C10H6Cl3NO2S (P-1): theory against experiment

### Volume
| source | value | notes |
|---|---|---|
| lab | 13.10 Å³/atom | 299 K, diffraction |
| r2SCAN+rVV10 | 12.17 Å³/atom | calculated |